Calculated properties

alpha-Si3N4 (P31c) by Boltzmann equation in r2SCAN -> share of the lattice thermal conductivity that is tunnelling between modes at 300 K by the Boltzmann equation in r2SCAN 0.37 %, ratio of the best direction's lattice thermal conductivity to the worst's at 300 K by the Boltzmann equation in r2SCAN 1.31, lattice thermal conductivity in its worst direction at 300 K by the Boltzmann equation in r2SCAN 139.73 W/(m K), mean width of the phonons, as a share of their frequency, at 300 K by the Boltzmann equation in r2SCAN 0.17 %, mean lattice thermal conductivity in r2SCAN at 300 K 154.0 W/(m K) [measured: thermal conductivity 59 W/(m K) (300 K)]
calcite-type aluminum orthoborate (R-3c) by Boltzmann equation in r2SCAN+rVV10 -> share of the lattice thermal conductivity that is tunnelling between modes at 300 K by the Boltzmann equation in r2SCAN 0.85 %, ratio of the best direction's lattice thermal conductivity to the worst's at 300 K by the Boltzmann equation in r2SCAN 1.07, lattice thermal conductivity in its worst direction at 300 K by the Boltzmann equation in r2SCAN 45.33 W/(m K), mean width of the phonons, as a share of their frequency, at 300 K by the Boltzmann equation in r2SCAN 0.51 %, mean lattice thermal conductivity in r2SCAN with dispersion forces at 300 K 47.4 W/(m K)
Hg2SnSe4 (I-4) by Boltzmann equation in r2SCAN+rVV10 -> share of the lattice thermal conductivity that is tunnelling between modes at 300 K by the Boltzmann equation in r2SCAN 7.34 %, ratio of the best direction's lattice thermal conductivity to the worst's at 300 K by the Boltzmann equation in r2SCAN 1.37, lattice thermal conductivity in its worst direction at 300 K by the Boltzmann equation in r2SCAN 0.79 W/(m K), mean width of the phonons, as a share of their frequency, at 300 K by the Boltzmann equation in r2SCAN 4.31 %, mean lattice thermal conductivity in r2SCAN with dispersion forces at 300 K 0.981 W/(m K)
Ba3SrMg4F16 (Cm) by Boltzmann equation in r2SCAN -> share of the lattice thermal conductivity that is tunnelling between modes at 300 K by the Boltzmann equation in r2SCAN 50.00 %, ratio of the best direction's lattice thermal conductivity to the worst's at 300 K by the Boltzmann equation in r2SCAN 1.30, lattice thermal conductivity in its worst direction at 300 K by the Boltzmann equation in r2SCAN 1.03 W/(m K), mean width of the phonons, as a share of their frequency, at 300 K by the Boltzmann equation in r2SCAN 7.90 %, mean lattice thermal conductivity in r2SCAN at 300 K 1.23 W/(m K)
Ca2GeO4 (P21/c) by Boltzmann equation in r2SCAN -> share of the lattice thermal conductivity that is tunnelling between modes at 300 K by the Boltzmann equation in r2SCAN 33.60 %, ratio of the best direction's lattice thermal conductivity to the worst's at 300 K by the Boltzmann equation in r2SCAN 1.22, lattice thermal conductivity in r2SCAN at 300 K in the worst direction 2.03 W/(m K), mean width of the phonons, as a share of their frequency, at 300 K by the Boltzmann equation in r2SCAN 3.77 %, mean lattice thermal conductivity at 300 K by the Boltzmann equation in r2SCAN 2.22 W/(m K) [measured: Ca2GeO4 (cunyite, Pnma): thermal conductivity 0.03 W/(cm K) (298 K, Cr4+-doped laser crystal)]
Cu2Al2Se3S (C2) by Boltzmann equation in r2SCAN -> share of the lattice thermal conductivity that is tunnelling between modes at 300 K by the Boltzmann equation in r2SCAN 1.68 %, ratio of the best direction's lattice thermal conductivity to the worst's at 300 K by the Boltzmann equation in r2SCAN 1.09, lattice thermal conductivity in its worst direction at 300 K by the Boltzmann equation in r2SCAN 5.50 W/(m K), mean width of the phonons, as a share of their frequency, at 300 K by the Boltzmann equation in r2SCAN 2.38 %, mean lattice thermal conductivity in r2SCAN at 300 K 5.71 W/(m K)
Ga6O14Sr5 (P2_1/c) by Boltzmann equation in r2SCAN -> share of the lattice thermal conductivity that is tunnelling between modes at 300 K by the Boltzmann equation in r2SCAN 38.61 %, ratio of the lattice thermal conductivity in r2SCAN at 300 K in the best direction to that in the worst 1.52, lattice thermal conductivity in r2SCAN at 300 K in the worst direction 1.11 W/(m K), mean width of the phonons, as a share of their frequency, in r2SCAN at 300 K 3.2 %
Cd3Ti2O7 (Cmc21) by Boltzmann equation in r2SCAN -> share of the lattice thermal conductivity that is tunnelling between modes at 300 K by the Boltzmann equation in r2SCAN 29.96 %, ratio of the best direction's lattice thermal conductivity to the worst's at 300 K by the Boltzmann equation in r2SCAN 1.05, lattice thermal conductivity in r2SCAN at 300 K in the worst direction 2.46 W/(m K), mean width of the phonons, as a share of their frequency, at 300 K by the Boltzmann equation in r2SCAN 4.42 %, mean lattice thermal conductivity at 300 K by the Boltzmann equation in r2SCAN 2.53 W/(m K)